Compound; Symmetry; System; Functional; Remark; Theoretical energy gap [eV]; measured
calcium magnesium phosphide (CaMg2P2); P-3m1, no. 164; uniaxial strain ∥ [0001]: -2.4%; MN15-L; -; 1.72; -
scheelite-type ScVO4; I41/a; -2% biaxial strain in the (110) plane; TASK; -; 2.85; unstrained ScVO4 (I41/amd): optical gap 3.49 eV (77 K, lowest band of the luminescence excitation spectrum)
Ga2AlBSb4; R3m, no. 160; -; HSE06; -; 0.00; -
LaAuOSe; P4/nmm, no. 129; -; HSE06; -; 1.32; -
Zr2PS2; C2/m, no. 12; -; r2SCAN; -; 0.00; -
Cs2H2FBr3; Fmm2, no. 42; -; GW (G0W0 from r²SCAN); -; 6.76; -
intermetallic CaMg2Bi2; P-3m1, no. 164; (0001) plane strained biaxially by +0.75%; SCAN0; -; 1.61; -
iridium tungsten oxide (IrWO4); I41md, no. 109; -; HSE12s; doubtful; 1.33; -
scandium zinc oxide (Sc3ZnO); P63/m, no. 176; -; HISS; -; 0.00; -
CsRb3AuICl2; Pm, no. 6; -; r2SCAN; -; 3.54; -
orthorhombic BeSiN2; Pna21, no. 33; -; DD-PBE0; -; 7.11; -
magnesium lithium vanadium oxide (MgLiVO4); Cmcm, no. 63; -; HSE06; -; 5.06; band gap 3.43 eV (powder, UV-Vis diffuse reflectance)